When SnSiGe2 in P31m, #157 is calculated with r2SCAN meta-GGA (remark: doubtful: it includes the strain energy of another functional's geometry), the formation energy is 0.1 eV atom⁻¹.

We ran optB88-vdW on Sn4SSe7 in P3m1, #156 and found that its calculated E_gap is 0.0 eV.

When CdS in P3121 (on the lattice of HgS) is calculated with DFT (PBE), the calculated E_gap is 0.3 eV. In the lab, unstrained CdS (phase not stated) shows a band gap of 2.4 eV (bulk macrocrystals).

We ran DFT (PBE) on Nb5Ni4Cu4 in I4/m, #87 and found that its lattice parameter a is 10.12 angstrom and its c lattice constant is 3.613 angstrom.

We ran DFT (PBE) on InGaN2 in R3m, #160 (remark: without LO-TO splitting) and found that its highest-frequency Γ mode without LO–TO splitting is 621 cm-1.

When TiWO5 in Pmn21 is calculated with DFT (PBE), the V/N is 14 A^3/atom.

When rock-salt strontium selenide in Fm-3m, #225 is calculated with r2SCAN meta-GGA, the static dielectric constant is 10. In experiments on SrSe (Fm-3m), the static permittivity is 8.5.

We ran DFT (PBEsol) on NaLaHfTiO6 in F-43m and found that its formation energy is -3.2 eV atom⁻¹.

We ran DFT-LDA on WMo3S6Se2 in Cm and found that its V/N is 18 A^3/atom.

When Sc2InN3 in P-3m1 is calculated with DFT (PBEsol), the electron effective mass is 0.51 m₀.

When Ni4GeSi3 in R3 (+1% biaxial strain in the (0001) plane) is calculated with DFT (PBE), the strain perpendicular to the (0001) plane is -1.087 %.

We ran GFN1-xTB (tight binding) on SnSi4Ge5 in I-4m2, #119 (under biaxial strain of +3% in the (001) plane) (remark: doubtful: the gap is so narrow that the bands may be crossed or inverted) and found that its calculated direct gap E_g,dir is 0.142 eV.

When AuAg3In3Ga in Amm2 (-3% biaxial strain in the (010) plane) is calculated with PET-OMat-S (machine-learned potential), the E_strained − E_unstrained is 9.001 meV/atom and the direction-averaged in-plane stress σ_ip (positive for tension) is -2.085 GPa.

When SrPd2AsP in I4mm is calculated with r2SCAN meta-GGA, the near-Fermi-level density of states (DOS, window half-width ≈ 0.2 eV) is 0.376 states/eV per atom.

When zinc-blende scandium mononitride (at a pressure of 4.5 GPa) is calculated with DFT (PBE), the lattice parameter a is 4.838 angstrom, the density ρ is 3.459 g/cm³, the average distance from each atom to its closest neighbor is 2.095 angstrom and the mean distance between the scandium site and the 4 closest atoms is 2.095 angstrom. As measured, ScN (Fm-3m) at ambient pressure has a density of 4.2 g/cm³.

When wurtzite MgTe in P63mc is calculated with DFT (PBE), the elastic stiffness constant C13 is 23.17 GPa, the elastic stiffness constant C33 is 55.99 GPa, the elastic stiffness constant C44 is 10.62 GPa, the Poisson's ratio (Hill) is 0.342, the longitudinal wave velocity of the polycrystalline aggregate is 3.704 km/s and the v_t (polycrystal) is 1.815 km/s.

When Ba5FeAl8 in C2/m, #12 is calculated with DFT (PBE), the lattice parameter a is 10.42 angstrom, the b-axis lattice constant is 6.050 angstrom, the c lattice constant is 12.68 angstrom and the conventional-cell β is 105.8 degrees.

We ran DFT-LDA on a freestanding sheet of VTe2 (vanadium ditelluride) (uniaxial strain ε_yy = +0.75%, y in-plane and ⊥ shortest lattice vector) and found that its work function is 4.9 eV.

We ran HSE06@PBE on MgBeS4 in P21/c, #14 and found that its calculated E_gap is 3.1 eV.

When Co7GeSi in P3m1, #156 is calculated with r2SCAN+rVV10, the near-Fermi-level density of states (DOS, window half-width ≈ 0.2 eV) is 0.773 states/eV per atom, the electron spin polarization in an energy window around E_F is -55.73 % and the largest atomic spin magnetic moment is 1.871 Bohr magnetons.

We ran DFT (PBE) on SnGeN2 in Ima2, #46 (under biaxial strain of +1% in the (001) plane) and found that its largest Ge–ligand distance in the first coordination shell is 1.939 angstrom and its strain perpendicular to the (001) plane is -0.393 %.

When K3SbTe4 in I-43m, #217 is calculated with MACE-MPA-0 (machine-learned potential), the lowest ω_opt(Γ) (< 0 if imaginary) is 30.68 cm-1.

We ran HSE06@PBE on ZrSiO4 in Pmc21 and found that its calculated E_gap is 6.6 eV. As measured, ZrSiO4 (phase not stated) has a band gap of 6.5 eV.

We ran DFT (PBEsol) on VSiC2 in P63mc, #186 and found that its V/N is 11 A^3/atom.

We ran r2SCAN+D3(BJ) on a sheet of SnS2 (+1% uniaxial strain along a shortest lattice vector) and found that its calculated direct gap E_g,dir is 2.211 eV.

We ran DFT (PBEsol) on Mg2ZnO3 in C2/m (-1% biaxial strain in the (010) plane) and found that its calculated direct gap E_g,dir is 3.472 eV.

We ran DFT (PBEsol) on Ba2ScNbO6 in Pmm2, #25 (remark: doubtful) and found that its average high-frequency dielectric constant is 5.276 and its polarization-averaged long-wavelength refractive index is 2.297.

When B2 osmium monosilicide is calculated with DFT (PBEsol), the Fermi-surface average of v_F is 8.425 10⁵ m/s.

When WRe3O12 in Pmm2, #25 is calculated with DFT-LDA, the V/N is 12 A^3/atom.

When B7N4P3 in R3m, #160 (under biaxial strain of -1.5% in the (0001) plane) is calculated with DFT (PBE), the near-Fermi-level density of states (DOS, window half-width ≈ 0.4 eV) is 0.057 states/eV per atom.

We ran DFT-LDA on a freestanding sheet of MoTe2 (molybdenum ditelluride) (+1% in-plane biaxial strain) and found that its E_vac − E_VBM is 5.1 eV.

When Co7Ir3 in P3m1 is calculated with PET-OMat-S (machine-learned potential), the Voigt–Reuss–Hill shear modulus is 111.4 GPa, the E_Hill is 281.0 GPa, the elastic stiffness constant C11 is 376.5 GPa, the elastic stiffness constant C12 is 125.1 GPa, the elastic stiffness constant C13 is 104.5 GPa and the elastic stiffness constant C33 is 349.4 GPa.